Computed values

When the (110) orthorhombic Cs₂Te surface (space group Pnma) (slab thickness = 9.7 Å) is calculated with DFT (PBEsol), the surface energy is 0.2 J/m².
We ran r2SCAN meta-GGA on the (110) surface of MnFePtNi (space group P4mm) (5.7 Å film) (remark: doubtful: it includes the strain energy of another functional's geometry) and found that its surface energy is 2.0 J/m².
We ran vdW-DF-cx on a free-standing 2D crystal of rhombohedral GeScSbSe₄ (space group R3m) (layer number N = 1) and found that its cleavage energy is 0.4 J/m².
We ran PBE+D3(BJ) on a free-standing 2D crystal of monoclinic ordered SnSe₁.₂₅S₀.₇₅ (space group Cm) (layer number N = 1) and found that its cleavage energy is 0.4 J/m².
When the (001) rock-salt YSb surface (space group Fm3̄m) (slab thickness = 9.2 Å) is calculated with DFT (PBEsol), the surface energy is 0.6 J/m².
We ran vdW-DF-cx on orthorhombic Na₂Se₂S (space group Cmc2₁) and found that its theoretical band gap is 0.6 eV.
We ran DFT (PBEsol) on the (001) surface of B20 CoSi (space group P213) (4.4 Å film) and found that its surface energy is 2.2 J/m².
When a free-standing 2D crystal of 2H-MoTe₂ (space group P6₃/mmc) (layer number N = 1) is calculated with DFT-LDA, the theoretical smallest direct gap is 1.118 eV. Experimentally, bulk MoTe2 (P63/mmc) has a smallest direct gap of 1.03 eV (room-temperature photoluminescence).
We ran DFT (PBEsol) on rhombohedral ordered Mg₀.₅Zn₀.₅Se (space group R3m) and found that its lattice constant a is 4.084 Å, its lattice constant c is 20.13 Å, its density is 4.242 g/cm³, its mean distance to the nearest neighbour is 2.473 Å and its shortest distance between two atoms is 2.441 Å.
When BaCu2PAs (space group I4mm) is calculated with DFT (PBEsol), the volume is 19 Å³ per atom.
We ran DFT (PBEsol) on Zn substituting for Al (site 2 of 2) in In3Al2PAs4 (space group Cm) (1 in 6) (remark: doubtful) and found that its substitution energy is 1.0 eV.
When the (100) tetragonal AuPS₄ surface (space group I4̄) (slab thickness = 9.8 Å) is calculated with r2SCAN meta-GGA (remark: doubtful: it includes the strain energy of another functional's geometry), the surface energy is -0.2 J/m².